Compound	Space group	Theory	Remark	Formation energy [eV atom⁻¹]	experiment
K3B6O10Cl	R3m, #160	optB88-vdW	-	-2.58	-
AsSeI	P21/c	B3LYP	it relaxed far from the starting structure	-0.17	-
inyoite (CaB3O3(OH)5·4H2O)	-	DFT (PBE)	-	-1.56	-
monazite-type CePO4	-	PBE+D3	-	-2.96	formation enthalpy -1964 kJ/mol (powder, 298 K, oxide melt solution calorimetry)